Computed values

[r2SCAN] Cu2Th3P2O4 in I4/mmm, No. 139: formation energy from the elements = -2.73 eV/atom
[HSE06] wurtzite HgS: computed band-gap energy = 0.44 eV [lab value: HgS (cinnabar (alpha), P3121): band gap 2.1 eV (direct)]
[r2SCAN] Ac2IrTl4In4 in I4/mmm, No. 139: formation energy from the elements = -0.38 eV/atom
[r²SCAN+rVV10] YTeBr in Pmmn, No. 59: formation energy from the elements = -1.87 eV/atom
[r²SCAN+rVV10] KGeIF2 in P21/m, No. 11: formation energy from the elements = -2.04 eV/atom
[r2SCAN] alpha-LiMgP: formation energy from the elements = -0.90 eV/atom
[r2SCAN] KNa2BO3 in Pmmn, No. 59: V/N = 13.2 Å^3/atom [lab value: volume 13.45 Å³/atom (diffraction)]
[PBEsol] ScAlB4 in P6/mmm: formation energy from the elements = -0.48 eV/atom
[HSE06] alpha-Ga2O3: V/N = 9.6 Å^3/atom [lab value: Ga2O3 (C2/m): volume 10.44 Å³/atom (273 K, diffraction)]
[LDA] Pd3In in Pmmn: ρ_calc = 11.86 g/cm3, D(EF) = 0.36 per eV per atom
[r2SCAN] Li3Y(BO3)2 in P21/c, No. 14 (remark: without LO-TO splitting): ω_max(Γ) = 1322 cm^-1
[PBEsol] CaZn2Ga2 in I4/mmm: formation energy from the elements = -0.37 eV/atom